| compound | symmetry | case | functional | remark | WF [eV] | experimental value |
|---|---|---|---|---|---|---|
| palladium (Pd) | Fm-3m | (001) surface plane, d_slab = 5.9 Å | PBEsol | - | 5.25 | Pd (Fm-3m): work function = 5.1 eV (approximate value, as contact metal) |
| hcp Sc | P63/mmc | (10-10) surface, 11.5 Å film | PBEsol | - | 3.57 | Sc (P63/mmc): work function = 3.5 eV |
| niobium disulfide (NbS2) | - | 2D sheet | PBE | - | 6.09 | - |
| Au3CuIn2 | - | (110) film, about 8 Å thick, with Sn for the outermost In | LDA | - | 4.80 | - |
| NbHfC2 | R-3m | (10-10) surface plane, d_slab = 5.5 Å | r2SCAN | - | 4.02 | - |
| Fe2CoNiB2 | Fmm2 | (110) surface, 7.2 Å film | PBE | - | 4.47 | - |
| CoMnV2Sb2 | R3m | (11-20) surface plane, d_slab = 4.1 Å | LDA | doubtful | 4.28 | - |
| zirconium silicon telluride (ZrSiTe) | P4/nmm | 2D sheet, number of layers: 2 | r2SCAN+rVV10 | doubtful | 4.88 | - |
| NiCoSi4 | C2/m | (001) surface plane, d_slab = 19.2 Å | WC | - | 4.92 | - |
| PbAu2Na2Ge | Cm | (010) surface plane, d_slab = 9.3 Å | LDA | - | 3.71 | - |
| WC-type NbN | P-6m2 | (11-20) surface, 4.4 Å film | PBE | - | 3.80 | NbN (phase not stated): work function = 3.92 eV |
| ZrGa2-type Al2Ti | - | (100) surface plane, d_slab = 3.9 Å | r2SCAN+D3(BJ)-ATM | - | 4.22 | - |